Calculated properties

Cu1 Pd2 Sn1 (P4/mmm) was studied in HSEsol, where its V/N equals 15 Å3/atom. Within DFT (r2SCAN), In7Te (Fm-3m) (+0.75% uniaxial strain along [110]) (remark: doubtful: the k-mesh, or the interpolation on it, may be too coarse) is found to have a V/N of 28 Å3/atom. Within PET-MAD-S 1.6 (machine-learned potential), brannerite-type ZnV2O6 (C2/m) (+3% biaxial strain parallel to (010)) is found to have a V/N of 11 Å3/atom. Experimentally, unstrained ZnV2O6 (C2) has a volume of 11.07 Å³/atom (diffraction). Within DFT (r2SCAN), Pb3S2Te (P63mc) is found to have a V/N of 37 Å3/atom. Within DFT-PBEsol, As4 Y3 Zr1 (Cmmm) is found to have a V/N of 23 Å3/atom. Within r²SCAN-L, Cd1 Hf1 Pd2 (Fm-3m) is found to have a V/N of 18 Å3/atom. Mn4 Ti1 W1 (P-3m1) was studied in HSE03, where its V/N equals 12 Å3/atom. Ag1 Al1 P2 S5 Se1 (P1) was studied in r²SCAN+D3(BJ), where its V/N equals 21 Å3/atom.